Compound  Space group  observed  Theory  Remark  Result
MgZnGa  C2/m, monoclinic  -  DFT (r2SCAN)  -  shear modulus μ 22 GPa; E 60 GPa
Zn3BeS4  I-42m, tetragonal  -  DFT (r2SCAN)  -  B0 83 GPa
BaSeO3  P21/m, monoclinic  -  hybrid DFT (HSE06)  -  V/N 17.7 Å³ per atom
monoclinic HfO2  P21/c, monoclinic  shear modulus = 109.2 GPa (powder, sonic resonance at room temperature), Young's modulus = 240 GPa (monoclinic, 298 K)  DFT-LDA  -  shear modulus μ 106 GPa; E 271 GPa
Sr4Zr3O10  Pbca, orthorhombic  -  hybrid DFT (HSE06)  -  heat of formation -3.34 eV/atom
BaZn2Si2O7(110) surface  Cmcm, orthorhombic  -  band alignment in G0W0 (on r²SCAN's bands)  about 1.4 eV less on a face of like energy  ionisation energy of the most stable surface (G₀W₀) 8.94 eV; E_vac − E_CBM (G0W0, most stable face) 2.50 eV
orthorhombic Y3Ge5  -  -  a learned potential, on slabs that it relaxed and DFT didn't  -  Wulff-averaged surface energy from slabs optimized by a machine learning interatomic potential without DFT relaxation 1.12 J m-2; relative area of the predominant {hkl} family on the equilibrium crystal shape (ECS), from MLIP-optimized slabs without DFT reoptimization 27 %; equilibrium crystal shape (ECS) flatness (slabs relaxed by ML potential, not DFT) 1.04; Wulff shape elongation (MLIP-relaxed slabs, no DFT relaxation) 1.03; equilibrium morphology sphericity (slabs optimised by ML potential, not by DFT) 0.96
BaNiSn3  I4mm, tetragonal  -  DFT (r2SCAN)  -  V/N 25.6 Å³ per atom